First-principles data

Crystal & Space group & Case & experiment & Theory & Result \\
\hline
OS$_2$W & P42$_1$2, #90 & - & - & r2SCAN+D4 & magnetic moment per atom 0.00 Bohr magnetons per atom \\
Si, doped with 10^19 cm⁻³ B, grown at 1200 °C & - & - & - & HSE (25% exact exchange in Si, 33% in Ge) & thermal ionisation energy of the acceptor 0.0283 eV \\
H$_2$K$_2$O$_5$Te & P$\bar{1}$, #2 & - & - & r2SCAN meta-GGA & formation energy from the elements -1.41 eV per atom \\
As$_2$NbRh$_2$Sc & P2$_1$/m, #11 & - & - & DFT (PBEsol) & cell volume per atom 15.5 Å³ per atom \\
Na2PbCl6 & P312 & - & - & HSE06 hybrid DFT & calculated E$_g$ 2.55 eV \\
ordered Ba$_{0.5}$Ca$_{0.5}$H$_2$ & Pmc2$_1$, #26 & temperature: 800 & - & PET-MAD, by heating in classical dynamics & lowest temperature at which the thermally averaged structure changes symmetry on heating in MD with a foundation-model potential 75 K \\
Pr$_4$Pt$_6$Y$_5$ & R3, #146 & - & - & r2SCAN meta-GGA & cell volume per atom 25.6 Å³ per atom \\
Si: silicon with 2 Sb added and 1 Si removed, in charge state +1, structure c4d7b1 & - & - & - & PBEsol & energy referenced to the starting point 0.34 eV \\
L10 iron palladium & P4/mmm, #123 & - & - & r2SCAN meta-GGA & cell volume per atom 13.7 Å³ per atom \\
cubic barium difluoride & Fm$\bar{3}$m, #225 & - & density = 4.886 g/cm³ (fluorite, 298 K, X-ray density), cohesive energy = 366.7 kcal/mol & r2SCAN meta-GGA & calculated density 4.90 g/cm3; energy relative to the most stable decomposition products -848 meV atom⁻¹; cohesive energy E$_c$ 5.45 eV per atom \\
AlLaSi(101) surface & I4$_1$md, #109 & - & - & r2SCAN meta-GGA & surface energy σ 1.22 J/m² \\
CuPN2 & I-42d & - & - & r2SCAN meta-GGA & cell volume per atom 9.6 Å³ per atom \\
europium diselenide & P4/nmm, #129 & - & EuSe2 (tetragonal, I4/mcm): saturation moment per atom = 2.333 μB (single crystal, in a saturating field, 2 K, isothermal magnetisation) & r2SCAN meta-GGA & maximum local magnetic moment 6.53 μ_B; saturation magnetization 1.00 T; magnitude of the spin polarisation P at the Fermi energy 89 %; energetic preference for ferromagnetism over the lowest-lying alternative ordering 8 meV per magnetic atom \\
Bi$_6$NiRh & Pmc2$_1$, #26 & - & - & r2SCAN meta-GGA & formation energy from the elements -0.05 eV per atom \\
Nb2TcRhAs2 & P21/m & (210) surface & - & PET-MAD (on structures that it relaxed, not DFT) & MLIP activation barrier E$_a$ for N$_2$ dissociation from the gas phase at MLIP-optimized geometries 0.00 eV; energy barrier for N$_2$(ads) dissociation from a machine learning force field (MLFF), with structures optimised by the same model 0.85 eV \\
CoGeTi & Pnma, #62 & oxygen at an interstitial site & - & r2SCAN meta-GGA & interstitial oxygen binding energy 1.66 eV; relaxation volume of one O interstitial 7.0 Å³; change in total magnetization of the cell upon insertion of one O atom 0.05 μ_B \\